Simulation summary

formula; symmetry; system; theory; remark; result; experiment
Hf2TiPd4Bi4; Pm; -; DFT (PBEsol); -; calculated band gap 0.00 eV; -
Ga3AlN2As2; P3m1; -; DFT (PBEsol); -; electronic DOS in a window of about ±0.2 eV centered on the Fermi energy 0.073 states/eV per atom; -
Zr5Se8; R-3m; on the lattice of Zr5S8; vdW-DF3-opt2; -; electronic DOS in a window of about ±0.4 eV centered on the Fermi energy 0.386 states/eV per atom; -
HfPt2S2Se4; P3m1; -; sX-LDA; -; calculated band gap 0.39 eV; -
Bi2YS4I; C2/m; -; DFT (PBEsol); -; cell volume per atom 25.3 Å3/atom; -
RbKMoCl4Br2; C2; +1.2% uniaxial strain along [001]; PBEsol+DMFT; -; "maximum long-time d-shell magnetic moment in the paramagnetic phase 1.860 μB; largest equal-time local magnetic moment of any d shell 2.277 μB"; -
Ca2TeSe; P4/mmm; -; r²SCAN+rVV10; -; cell volume per atom 26.9 Å3/atom; -
BaTa2S6; C2/m; -; HSE06 hybrid DFT; -; formation energy per atom -1.24 eV/atom; -
Zn3CuO4; P-43m; -; DFT-LDA; -; cell volume per atom 11.1 Å3/atom; -
Mg2Hf2SnO8; C2/m; -; SevenNet-0 (machine-learned potential); -; bulk modulus B_0 112 GPa; -
MgWN2; P63/mmc; -; MS2; -; harmonic mean of the directional hole effective masses 0.380 m_0; -
L10 FeNi; P4/mmm; at 4 GPa; EAM (force field); -; cell volume per atom 10.2 Å3/atom; FeNi (P4/mmm) at ambient pressure: volume = 11.49 Å³/atom (diffraction)
FeGa; Pm-3m; -; rSCAN; -; formation energy per atom 0.09 eV/atom; -
GdAg2In; P4/mmm; P4/mmm order with 67% unlike pairs; DFT (PBEsol); -; formation energy per atom -0.24 eV/atom; -
RhCu; Pm-3m; -; r2SCAN meta-GGA; -; formation energy per atom 0.12 eV/atom; -
LaGd3Cd12; P-6m2; -; DFT (PBEsol); -; "lattice constant a 6.632 Å; lattice parameter c 9.817 Å; volumetric mass density 8.701 g/cm³; average nearest-neighbor distance ⟨d_NN⟩ 3.074 Å"; -
Au4Zn2Al; I4/mmm; +0.8% biaxial strain in the (001) plane; DFT (PBEsol); -; cell volume per atom 16.8 Å3/atom; -
SrSnP2O8; C2/m; -; HSE06 hybrid DFT; -; formation energy per atom -2.53 eV/atom; -
PdPb; Cmcm; -; AM05; -; "elastic modulus C13 73.78 GPa; elastic modulus C33 149.8 GPa; elastic modulus C44 42.31 GPa; Poisson's ratio (Voigt–Reuss–Hill average) 0.385; longitudinal sound speed in the polycrystalline material 3.205 km s⁻¹; polycrystalline shear wave velocity 1.388 km s⁻¹"; -
Na3GaI4; I4/mmm; +3% uniaxial strain along [110], other dimensions held; PET-OMat-S (machine-learned potential); -; "E_strain 2.393 meV per atom; σ_uniaxial (tensile > 0) 0.690 GPa"; -
Fe7Ge; I4/mmm; -; MS0; doubtful: it includes the strain energy of another functional's geometry; formation energy per atom -0.03 eV/atom; -
Fe5Co6In; Immm; +1.6% biaxial strain in the (001) plane; HISS; -; calculated band gap 0.00 eV; -
MgHg4SeTe4; R3m; -; PET-OMat-S+D3(BJ) (machine-learned potential); -; cell volume per atom 33.6 Å3/atom; -
GaAl4As4Sb; I-4m2; -; SCAN; -; calculated min. direct gap 1.185 eV; -